When Ba2ScBiO6 in Fm-3m, no. 225 is calculated with WC, the electron band mass is 0.53 m_e.
We ran DFT-HSE06 on YbMn2Sb2 in P-3m1 (remark: doubtful) and found that its calculated band gap is 0.81 eV. Experiment gives it a band gap of 0.4 eV (single crystal, thermal activation of resistance).
We ran LAK on Au2CuAl in P4/mmm (on the lattice of Pt2CuAl) and found that its density of electronic states g(E) within roughly 0.2 eV on either side of the Fermi level is 0.261 states/eV per atom and its Fermi velocity averaged over the Fermi surface is 11.78 10⁵ m/s.
When ZnSeF in C2, no. 5 ((001) plane strained biaxially by +2.4%) is calculated with DFT-r2SCAN, the mean atomic volume is 21.8 A^3/atom.
When HfTiNbSn in P4mm, no. 99 is calculated with DFT-PBEsol, the wavenumber of the lowest-lying optical phonon at the Brillouin zone centre (negative if imaginary) is 126.4 1/cm, the phonon contribution to the basal-plane electrical resistivity at 300 K is 27.47 micro-ohm cm, the phonon-limited electrical resistivity ρc at 300 K is 39.95 micro-ohm cm, the λe-ph is 0.415 and the electronic MFP λe (T = 300 K) is 4.539 nm.
When PdTeO3 in P21/m (+0.5% biaxial strain in the (001) plane) is calculated with mBJ, the calculated direct band gap is 1.454 eV.
When Cu2ZnIn2Se4S in Cm is calculated with DFT-PBEsol, the a is 20.94 angstrom, the unit-cell parameter b is 4.033 angstrom, the lattice parameter c is 5.662 angstrom, the D_calc is 5.557 g/cm³, the mean NN distance is 2.389 angstrom and the interaxial angle β in the conventional cell is 105.7 °.
When NiF3 in Pm-3m (on the lattice of TiF3) is calculated with optB88-vdW, the Fermi velocity averaged over the Fermi surface is 1.618 10⁵ m/s and the spin polarization around the Fermi energy is -76.10 %.
When LaAgZnAs2 in P3m1, no. 156 is calculated with DFT-r2SCAN, the wavenumber of the lowest-lying optical phonon at the Brillouin zone centre (negative if imaginary) is 55.48 1/cm, the average lattice thermal conductivity at 300 K is 1.621 W/m·K, the in-plane (⊥ c) lattice thermal conductivity at 300 K is 1.934 W/m·K and the Tr(κL)/3 at 300 K with zero isotopic mass variance is 1.625 W/m·K.
We ran DFT-PBEsol on Mg2AlSi in Amm2, no. 38 and found that its enthalpy of formation is -0.01 eV/atom.
We ran PBEsol on HSE06 bands with spin–orbit coupling on MgScNO in P4/mmm, no. 123 (remark: doubtful) and found that its hole mobility in the ab plane at 300 K is 435.3 cm²/(V s), its hole mobility along the c axis at 300 K is 38.26 cm²/(V s), its hole mobility parallel to the applied stress at 300 K is 38.26 cm²/(V s) and its average μh normal to the stress axis at 300 K is 435.3 cm²/(V s).
We ran DFT-HSE06 on TiCuGa2 in P4/mmm and found that its Debye temperature from elastic constants is 435.3 K.
When MgAg2SbS4 in I-42m, no. 121 (with the lattice vectors of MgCu2SbS4) is calculated with DFT-PBEsol, the density of electronic states g(E) within roughly 0.2 eV on either side of the Fermi level is 0.330 states/eV per atom.
When Ti4CuC2Sb in P-6m2, no. 187 is calculated with DFT-PBEsol (remark: doubtful: the cell is unstable against strain in DFT), the elastic stiffness c11 is 247.0 GPa, the elastic stiffness c12 is 121.2 GPa, the elastic stiffness c13 is 99.97 GPa, the elastic stiffness c33 is 217.8 GPa and the elastic stiffness c44 is -39.29 GPa.
When Cu2TlAlSe2S2 in P1 is calculated with r²SCAN+SOC, the enthalpy of formation is -0.58 eV/atom.
We ran DFT-PBEsol on Cs2PdCl4 (cesium tetrachloropalladate(II)) in P4/mmm, no. 123 and found that its D_calc is 3.415 g/cm³, its mean NN distance is 2.641 angstrom, its a is 7.365 angstrom, its lattice parameter c is 4.607 angstrom and its average Cs-site bond length (8 nearest neighbors) is 3.490 angstrom. As measured, it has a density of 3.39 g/cm³ (tetragonal) and a = 7.53, c = 4.65 Å (tetragonal, X-ray diffraction).